{"compound": "L21 NbCo₂Al", "system": "P = 4 GPa", "method": "DFT-PBEsol", "remark": "doubtful: the smearing may have much effect on the result", "magnetic moment per atom [μB/atom]": 0.50, "observed": "NbCo2Al (Fm-3m) at ambient pressure: saturation moment per atom 0.3375 μB"}